DFT results

At the HSE06@PBE level, PbCd₂SeTe₂ (Imm2) (at a pressure of 4 GPa) shows a calculated band gap of 1.51 eV.

According to GW (G0W0@PBE), boron nitride (Fmm2) (biaxial ε∥ = -1.2%, (010) plane) has a calculated band gap of 5.02 eV. Experimentally, unstrained BN (hexagonal, P63/mmc) has a band gap of 6.4 eV (approximate).

At the LDA level, iron monoselenide (P6₃mc) shows a calculated band gap of 0.00 eV.

According to HSE06, ordered Zr₀.₅Ti₀.₅Se₂ (P2₁/m) has a calculated band gap of 0.90 eV.

At the rev-vdW-DF2 level, Ga₂AlB₃N₆ (P3m1) shows a calculated band gap of 0.00 eV.

At the PBE level, tantalum(IV) oxide (I4₁/a) (remark: doubtful: the gap is so narrow that the bands may be crossed or inverted) shows a calculated band gap of 0.12 eV. In the lab, TaO2 (P42/mnm) shows a band gap of 0.3 eV (film, spectroscopic ellipsometry).

According to vdW-DF2, Mo3ReS4Se4 (P3m1) (-1.5% biaxial strain in the (0001) plane) has a calculated band gap of 0.00 eV.

At the WC level, LiCu3In2 (P-3m1) shows a calculated band gap of 0.00 eV.

According to PBE, Ba₃ZrTi₂O₉ (Pmm2) (+3.6% biaxial (001) strain at constant perpendicular cell length) has a calculated band gap of 1.99 eV.

According to GW (G0W0@PBE), AlGa3N4 (P3m1) has a calculated band gap of 3.60 eV. In experiments on Al0.25Ga0.75N (alloy), the optical gap is 4.2 eV (film, nanostructure, 10 K, approximate absorption edge, waveguide layer in GaN quantum dot heterostructure, photoluminescence excitation).

At the HSE06@PBE level, InAlO3 (R3c) shows a calculated band gap of 4.04 eV.

According to HSE06@PBE, BaSnGe₃O₉ (P6̄c2) (at a pressure of 8 GPa) has a calculated band gap of 5.21 eV.

At the r2SCAN level, Ru₃Mo₅ (C2/m) shows a calculated band gap of 0.00 eV.

At the mBJ level, magnesium aluminium oxide (Imma) shows a calculated band gap of 6.66 eV.

At the HSE06 level, half-Heusler ScAuSn (F4̄3m) (uniaxial strain ∥ [001]: -1.5%) shows a calculated band gap of 0.22 eV.

According to PBEsol, ZrSiO4 (P2) has a calculated band gap of 4.73 eV. As measured, ZrSiO4 (body-centred tetragonal, I41/amd) has a band gap of 6.5 eV (approximate experimental value).